According to r²SCAN, TaWIr3Co3 (Amm2) (under 10 GPa) has a maximum distance from W to its first-shell neighbors of 2.736 Å and a relative volume change of -3.117 %.
At the DFT-LDA level, Ni5Al3 (P3m1) (no spin) (remark: doubtful: it includes the strain energy of another functional's geometry) shows a total energy minus that of the run with ferromagnetic starting moments of 7.59 meV per Ni atom.
As measured, unstrained ScVO4 (I41/amd) has a volume of 11.72 Å³/atom (diffraction). At the HSE level, scheelite ScVO4 (under uniaxial strain of -0.8% in the [110] direction) shows an average volume per atom of 10.4 Å3/atom.
According to r2SCAN+SOC, CaMnAu2 (Fm-3m) has a theoretical Eg of 0.00 eV.
At the GGA-PBEsol level, Mn2Fe3Pd3 (R-3m) (remark: not the ground state) shows a density of 9.292 g cm⁻³, a mean nearest-neighbour (NN) spacing of 2.591 Å, a cell length a of 2.703 Å, a lattice parameter c of 50.55 Å and a mean distance between the palladium site and the 12 closest atoms of 2.675 Å.
According to HSE, MgGaAlS3Se (P1) has an average volume per atom of 23.0 Å3/atom.
According to WC, FeNi4Zn3 (P4/mmm) (+2% (001) biaxial strain) has a magnetic moment of 0.44 μB/atom.
According to TASK, VMo7 (P4/mmm) has a DOS within ~0.2 eV of EF of 0.497 states/eV per atom.